Simulation summary

Within PET-OMat-S (machine-learned potential), L11 CuNi [R3̄m, No. 166] is found to have an average volume per atom of 11.2 A^3/atom. Al₂Ga₂P₃As (010) [Cm, No. 8] (3.9 Å thick) was studied in DFT (r2SCAN), where its electron affinity χ equals 3.64 eV. Within DFT (LDA), Ti₂PbMgO₆ [I4mm, No. 107] is found to have an E_form of -2.86 eV atom⁻¹. Within PET-MAD-S 1.6 (machine-learned potential), GaIn₂SeS₃ [P3m1, No. 156] (remark: doubtful: it includes the strain energy of another functional's geometry) is found to have an E_form of -0.65 eV atom⁻¹. A neutral Vac_W center (site 1 of 2) in a sheet of MoW₂S₆ (27-atom supercell, referenced to the pure elements) was studied in revPBE (remark: doubtful: it includes the strain energy of another functional's geometry), where its defect formation energy equals 6.65 eV. P substituting for B in hexagonal ReB2 [P63/mmc] (25% P) was studied in DFT (LDA), where its DOS within ~0.4 eV of EF equals 0.314 states/eV per atom. The (110) surface of cubic K3Sb [Fm-3m] (14.5 Å film) was studied in DFT (LDA), where its ionization potential (IP) equals 3.00 eV. Experimentally, K3Sb (phase not stated) has an ionisation energy of 2.6 eV (film, photoelectric threshold energy, photoemission threshold). The (11-20) surface of LaTiAl4 [P6/mmm] (6.7 Å film) was studied in DFT-PBE, where its work function equals 3.92 eV. Within DFT-PBEsol, AlGaSb₂ [Cm, No. 8] is found to have an E_form of -0.11 eV atom⁻¹. caesium silver indium chloride double perovskite was studied in MACE-MPA-0 (machine-learned potential), where its average volume per atom equals 30.6 A^3/atom. In experiments on Cs2AgInCl6 (Fm-3m), the volume is 28.68 Å³/atom (213 K, diffraction). Within DFT (LDA), Sn substituting for Bi in BiVSe4 [P-6m2] (1 in 4) is found to have a DOS within ~0.4 eV of EF of 0.612 states/eV per atom, a spin polarization near EF of -11.00 %, a cell spin magnetic moment of 3.577 Bohr magnetons and a largest local spin magnetic moment μ_spin of 1.166 Bohr magnetons. Within PET-OMat-S (machine-learned potential), a neutral Al_As center (next to 3 In and 3 Sc) in AlInScAs₃ [P3m1, No. 156] (24-atom supercell, referenced to the pure elements) is found to have a defect formation energy of 1.88 eV. Within PET-OMat-S (machine-learned potential), a P_Si center (site 1 of 3) in Ge₅Si₃ [R3m, No. 160] (1 out of 12) is found to have a substitutional energy of 0.21 eV. A neutral Vac_Ga center (site 2 of 2) in AlGaInN₃ [P3m1, No. 156] (simulation box of 36 atoms) was studied in DFT-PBEsol, where its avg. 1NN radial relaxation around the defect (+ outward, − inward) equals 0.240 angstrom and its largest displacement of a host atom equals 0.338 angstrom. Within non-SCC DFTB+LJ (tight binding), a sheet of r-BN [R3m] (4 layers) is found to have a harmonic average of the effective mass of holes over crystal directions of 0.657 m_0. Within SevenNet-0 (machine-learned potential), a Zn_Ag center in face-centered cubic metallic silver (1 out of 27) is found to have a substitutional energy of -0.11 eV.